Simulation summary

| crystal | symmetry | system | method | remark | result | experimental value |
|---|---|---|---|---|---|---|
| cubic RuNbP | F-43m | - | DFT-HSE06 | - | cell volume per atom 16.1 Å³/atom | - |
| orthorhombic InNb3N | Cmcm | - | DFT-r2SCAN | - | formation energy -0.56 eV per atom | - |
| orthorhombic Ba2Ge | Pnma | - | DFT-HSE06 | - | calculated band gap 0.31 eV | - |
| ThSi2 | P6/mmm | (10-11) surface | DFT-r2SCAN | - | work function φ 3.78 eV | - |
| Mg2ZnSe2S | Cmc21 | - | Boltzmann equation in r2SCAN | - | fractional contribution of intermode tunnelling to κph at T = 300 K from the phonon Boltzmann equation in r2SCAN 1.27 %; max/min LTC anisotropy at 300 K (DFT-r2SCAN + BTE) 1.13; lowest principal lattice thermal conductivity at 300 K from the phonon Boltzmann equation with r2SCAN force constants 9.84 W m⁻¹ K⁻¹; mean fractional phonon linewidth at T = 300 K from r²SCAN Boltzmann transport calculations 1.10 %; directionally averaged lattice contribution to the thermal conductivity at 300 K (DFT, r2SCAN) 10.6 W m⁻¹ K⁻¹ | - |
| CuAl4Sb3Te2 | I-4m2 | temperature: 300 | Boltzmann equation in r2SCAN | - | directionally averaged lattice contribution to the thermal conductivity at 300 K (DFT, r2SCAN) 15.4 W m⁻¹ K⁻¹; lowest principal lattice thermal conductivity at 300 K from the phonon Boltzmann equation with r2SCAN force constants 9.61 W m⁻¹ K⁻¹; max/min LTC anisotropy at 300 K (DFT-r2SCAN + BTE) 1.90; mean fractional phonon linewidth at T = 300 K from r²SCAN Boltzmann transport calculations 0.77 %; fractional contribution of intermode tunnelling to κph at T = 300 K from the phonon Boltzmann equation in r2SCAN 0.59 % | - |
| orthorhombic BaTlAsO4 | Pnma | - | DFT-HSE06 | - | calculated band gap 4.93 eV | - |
| orthorhombic Cd2SrSb2 | Pnma | - | DFT-r2SCAN | - | formation energy -0.57 eV per atom | - |
| rhombohedral YTbSe2 | R-3m | - | anisotropic Eliashberg theory in PBEsol | - | critical temperature within the anisotropic Migdal–Eliashberg formalism 3.7 K | - |
| orthorhombic molybdenum disilicide | Fddd | - | DFT-HSE06 | - | calculated band gap 0.00 eV | - |
| tetragonal germanium ditelluride | I4_1/acd | temperature: 300 | DFT-r2SCAN | - | largest eigenvalue of κ_lat (r2SCAN, phonon BTE, T = 300 K) 0.30 W m⁻¹ K⁻¹; average lattice thermal conductivity κL at 300 K without isotope scattering (Boltzmann transport equation, r2SCAN) 0.26 W m⁻¹ K⁻¹; proportion of heat-carrying phonon scattering due to four-phonon interactions in an r2SCAN BTE calculation at 300 K 21.3 %; phonon mean free path at 50% cumulative lattice thermal conductivity at 300 K (BTE, r2SCAN) 6.9 nm; BTE-calculated LTC along the a axis at 300 K using r2SCAN 0.23 W m⁻¹ K⁻¹; lattice thermal conductivity along the b axis at 300 K (BTE, r2SCAN) 0.23 W m⁻¹ K⁻¹ | - |
| tetragonal In2TlKTe4 | I422 | temperature: 300, mass of: K, mass: 204.4 | Boltzmann equation in r2SCAN+rVV10, with K's mass set to 204.4 | - | off-diagonal share of the phonon thermal conductivity at 300 K from r2SCAN Boltzmann transport with one atomic species assigned a different mass 10.96 %; Γ_4ph/Γ_total of heat-carrying phonons at 300 K (r2SCAN, BTE, mass of one element changed) 21.9 %; phonon mean free path at 50% cumulative lattice thermal conductivity at 300 K (BTE, r2SCAN, one element's mass changed) 5.9 nm; κL along a at 300 K (BTE, r2SCAN, one element's mass modified) 0.35 W m⁻¹ K⁻¹; κL along b at 300 K (r2SCAN, phonon BTE, modified mass for one element) 0.35 W m⁻¹ K⁻¹; lattice thermal conductivity along the c axis at 300 K (BTE, r2SCAN, one element's mass modified) 1.06 W m⁻¹ K⁻¹ | - |
| tetragonal In5RbTe8 | I-4m2 | (301) surface | r2SCAN+rVV10 | - | surface energy σ 0.44 J/m^2 | - |
| AgGaSnSiP4 | I-4 | - | DFT-r2SCAN | - | calculated density 4.35 g cm⁻³; ΔE vs. competing phases 24 meV per atom; cohesive energy 3.61 eV per atom | - |
| In4S3 | Pnnm | temperature: 600, bands: hse06, carriers: electrons, doping: 19 | strained cells' stresses (r2SCAN) | - | longitudinal elastic modulus (AMSET input) 53 GPa | - |
| orthorhombic MgBa4Ge2N6 | Fddd | (011) surface | DFT-r2SCAN | - | ionisation energy 2.29 eV | - |
| cubic thulium dihydride | Fm-3m | - | DFT-r2SCAN | - | cell volume per atom 10.8 Å³/atom | volume = 10.99 Å³/atom (diffraction) |
| SiC3 | P63mc | - | DFT-r2SCAN | without LO-TO splitting | highest optical phonon frequency at Γ 2264 1/cm | - |
| monoclinic VB3 | C2/m | (111) surface | DFT-r2SCAN | - | work function φ 4.86 eV | - |
| tetragonal Rh2SrSi2 | I4/mmm | - | DFT-r2SCAN | - | cell volume per atom 17.9 Å³/atom | - |
| orthorhombic calcium orthogermanate | Pbca | - | DFT-r2SCAN | - | calculated density 4.41 g cm⁻³; ΔE vs. competing phases 95 meV per atom; cohesive energy 5.48 eV per atom | Ca2GeO4 (γ, olivine type, Pnma): density = 3.53 g/cm³ |
| zinc blende beryllium oxide | - | temperature: 300, grain: 2 | Boltzmann equation in r2SCAN+rVV10 | - | average κL at 300 K (BTE, r2SCAN) 470.51 W m⁻¹ K⁻¹; lowest principal lattice thermal conductivity at 300 K from the phonon Boltzmann equation with r2SCAN force constants 470.51 W m⁻¹ K⁻¹; max/min LTC anisotropy at 300 K (DFT-r2SCAN + BTE) 1.00; mean fractional phonon linewidth at T = 300 K from r²SCAN Boltzmann transport calculations 0.20 %; fractional contribution of intermode tunnelling to κph at T = 300 K from the phonon Boltzmann equation in r2SCAN 0.00 % | BeO (P63mc): thermal conductivity = 270 W/(m K) (substrate ceramic) |
| BiNiO3 | P21/m | - | r2SCAN+U | - | formation energy -1.18 eV per atom | - |
| Hf2TiB4N | R-3m | - | DFT-r2SCAN | - | formation energy -1.26 eV per atom | - |